Calculated properties

Be7GeN6 in R-3m / r2SCAN (remark: without LO-TO splitting) / highest phonon wavenumber at q = 0 (without LO–TO splitting): 1009 cm^-1
KBi3O6 in R3 / r2SCAN (remark: without LO-TO splitting) / highest phonon wavenumber at q = 0 (without LO–TO splitting): 595 cm^-1
Na5H(OH)4 in C2 / r2SCAN (remark: without LO-TO splitting) / highest phonon wavenumber at q = 0 (without LO–TO splitting): 3692 cm^-1
CaCuP (calcium copper phosphide) in P6₃/mmc / HSE06 (remark: without LO-TO splitting) / highest phonon wavenumber at q = 0 (without LO–TO splitting): 293 cm^-1
BrCsI₆Rb₂ in Cm / r2SCAN+rVV10 (remark: without LO-TO splitting) / highest phonon wavenumber at q = 0 (without LO–TO splitting): 151 cm^-1
zirconium chloride in Fdd2 / r2SCAN+D4 (remark: without LO-TO splitting) / highest phonon wavenumber at q = 0 (without LO–TO splitting): 405 cm^-1
Pb₂SnF₆ (lead tin fluoride) in Pmc2₁ / r2SCAN+rVV10 (remark: without LO-TO splitting) / highest phonon wavenumber at q = 0 (without LO–TO splitting): 451 cm^-1
NaAgSn₂Te₃ (sodium silver tin telluride) in R3m / r2SCAN+rVV10 (remark: without LO-TO splitting) / highest phonon wavenumber at q = 0 (without LO–TO splitting): 215 cm^-1
In₂P₃S₁₂Sc in I-4 / r2SCAN+rVV10 (remark: without LO-TO splitting) / highest phonon wavenumber at q = 0 (without LO–TO splitting): 564 cm^-1
huntite-type yttrium gallium borate / r2SCAN (remark: without LO-TO splitting) / highest phonon wavenumber at q = 0 (without LO–TO splitting): 1328 cm^-1; vs lab value: highest zone-centre phonon = 1330 cm⁻¹ (powder, IR absorption in KBr)
H₂Na₇O₁₂P₃ in Pc / r2SCAN (remark: without LO-TO splitting) / highest phonon wavenumber at q = 0 (without LO–TO splitting): 3211 cm^-1
K₂Ta₂NiAs₄ (potassium tantalum nickel arsenide) in C222 / r2SCAN+rVV10 (remark: without LO-TO splitting) / highest phonon wavenumber at q = 0 (without LO–TO splitting): 273 cm^-1